α-tungsten diphosphide by r²SCAN => volume per atom 14.7 Å^3/atom [measured: volume 14.60 Å³/atom (diffraction)]
rock salt sodium fluoride in Fm-3m, (001)-plane biaxial strain: -2% by GGA-PBE => volume per atom 12.7 Å^3/atom [measured: unstrained NaF (Fm-3m): volume 12.49 Å³/atom (341 K, diffraction)]
W2Mo2SeS7 in Cm, (100)-plane biaxial strain: +1% by PBE+D3(BJ) => volume per atom 17.9 Å^3/atom
HfSnSi2O8 in Immm by MACE-MPA-0 (machine-learned potential) => volume per atom 10.2 Å^3/atom
CaZrC4 in P2/m, ordering with P-1 symmetry, 67% of pairs unlike by PET-OMat-S (machine-learned potential) (remark: doubtful) => volume per atom 12.9 Å^3/atom
NbW3Se8 in P-6m2, (0001)-plane biaxial strain: +2% by GFN1-xTB (tight binding) => volume per atom 19.2 Å^3/atom
NaSrTa2O6 in Cmmm, (001)-plane biaxial strain: +1% by LAK => volume per atom 13.1 Å^3/atom
CdCoTe2 in R3m by LDA (remark: not the ground state) => volume per atom 26.8 Å^3/atom
rock salt zirconium carbide in Fm-3m, 15 GPa by PET-MAD-S 1.6 (machine-learned potential) => volume per atom 12.3 Å^3/atom [measured: ZrC (Fm-3m) at ambient pressure: volume 12.98 Å³/atom (298 K, diffraction)]
WC-type niobium nitride in P-6m2 by TPSS => volume per atom 10.9 Å^3/atom [measured: volume 10.44 Å³/atom (diffraction)]
Cu3Se2 in P-421m by r²SCAN => volume per atom 17.3 Å^3/atom [measured: volume 17.56 Å³/atom (diffraction)]
YInAlN3 in P-3m1, ordering with P-3m1 symmetry, 33% of pairs unlike by GGA-PBE => volume per atom 12.1 Å^3/atom